Compound & Space group & Case & Functional & Remark & Result & measured \\
\hline
ScNbO4 & P-4m2 & - & LAK & - & formation energy from the elements -3.22 eV atom⁻¹ & - \\
PdPtSbAs & P3m1 & - & DFT (PBE) & - & volume 20.1 A^3/atom & - \\
CsPbI3 & Amm2 & - & MACE-MPA-0 (machine-learned potential) & - & volume 51.1 A^3/atom & CsPbI3 (Pnma): volume = 47.46 Å³/atom (295 K, diffraction) \\
ScInYN3 & P-3m1 & (0001) biaxial strain, ε = +1.5% & LAK & - & calculated smallest direct gap 1.659 eV & - \\
Pt7NiGe2Si6 & Pm & +0.8% uniaxial strain along [100] & DFT-LDA & - & calculated energy band gap 0.00 eV & - \\
TiGeSi & F222 & - & r2SCAN meta-GGA & - & cell length a 4.907 Å; unit cell dimension b 8.436 Å; cell length c 8.635 Å; density ρ 5.522 g/cc; average nearest-neighbor distance 2.578 Å & - \\
AgCuTa2O6 & R32 & uniaxial [0001] strain of -1% & PET-OMat-S (machine-learned potential) & - & volume 11.8 A^3/atom & - \\
ordered Sc0.5Ga0.5N & R-3m & +1% (10-10) biaxial strain, out-of-plane dimension fixed & DFT (PBE) & - & E_strained − E_unstrained 2.995 meV per atom; mean in-plane stress (negative in compression) 4.668 GPa & - \\
Pb2Bi2O5 & P21/c & - & DFT (PBE) & doubtful & volume 18.9 A^3/atom & - \\
Co3Sn3Si & Cm & +1% biaxial strain in the (001) plane & r2SCAN meta-GGA & - & volume 16.7 A^3/atom & - \\
ordered Mo0.5W0.5Te2 & - & sheet & DFT (PBE) & - & VBM depth below vacuum 4.72 eV & - \\
PbMgSSe & Pmm2 & - & WC & - & calculated energy band gap 0.64 eV & - \\
ZnGeN2 & R3m & under an applied pressure of 10 GPa & PBE+D3 & - & volume 11.2 A^3/atom & ZnGeN2 (Pna21) at ambient pressure: volume = 11.40 Å³/atom (diffraction) \\
ordered Ga0.5Al0.5N & P3m1 & (11-20) biaxial strain, ε = -1.5% & DFT (PBE) & - & calculated smallest direct gap 2.803 eV & - \\
HfMoGe2 & Immm & - & MACE-MPA-0 (machine-learned potential) & - & volume 17.1 A^3/atom & - \\
CoRuGeSi & P21 & - & PET-OMat-S (machine-learned potential) & without LO-TO splitting & maximum zone-center phonon frequency (no LO-TO splitting) 422 cm⁻¹ & - \\
NbW2ReS8 & Pmm2 & uniaxial [001] strain of +0.8% & rev-vdW-DF2 & - & cell length a 3.175 Å; unit cell dimension b 12.37 Å; cell length c 5.556 Å; density ρ 6.874 g/cc; average nearest-neighbor distance 2.415 Å; shortest Re–neighbor distance in the first coordination shell 2.404 Å & - \\
CaSn2CdO4 & Pm & at 1.5 GPa & HSE06@PBE & - & calculated smallest direct gap 2.054 eV & - \\
MgZnSbI & P3m1 & - & SevenNet-0 (machine-learned potential) & doubtful: it relaxed to a cell whose proportions differ from the given one's by over 8% & volume 34.9 A^3/atom & - \\
stannite-type Cu2HgSnSe4 & - & - & SevenNet-l3i5 (machine-learned potential) & - & volume 25.6 A^3/atom & volume = 24.25 Å³/atom (diffraction) \\
MnCoGa2 & I4/mmm & - & DFT (PBE) & - & total magnetic moment per atom 0.00 μB/atom & MnCoGa2 (Fm-3m): saturation moment per atom = 0.335 μB (5 K, magnetometry) \\
ScInGa2O6 & P-3m1 & - & SevenNet-l3i5+D3(BJ) (machine-learned potential) & - & formation energy from the elements -2.28 eV atom⁻¹ & - \\
ordered Hf0.5Zr0.5N & Pmma & (010) biaxial strain, ε = -3.6% & PET-MAD-S 1.6 (machine-learned potential) & - & E_strained − E_unstrained 56.31 meV per atom; mean in-plane stress (negative in compression) -22.56 GPa & - \\
Zn4SSeTe2 & P-42m & - & PET-OMat-S+D3(BJ) (machine-learned potential) & - & volume 24.5 A^3/atom & - \\